| crystal | symmetry | functional | result | lab value |
|---|---|---|---|---|
| tetragonal SrMgSiS4 | I-4, No. 82 | HSEsol | calculated min. direct gap 3.76 eV; D_calc 2.78 g cm⁻³ | - |
| alpha-PbO2-type TiO2 | - | r2SCANh | calculated min. direct gap 3.98 eV; D_calc 4.37 g cm⁻³; E_hull (compound itself excluded from the hull) 9 meV per atom | density = 4350 kg/m³ (α-PbO2 type, theoretical density from unit cell); TiO2 (anatase, I41/amd): smallest direct gap = 3.98 eV (experiment quoted from earlier work) |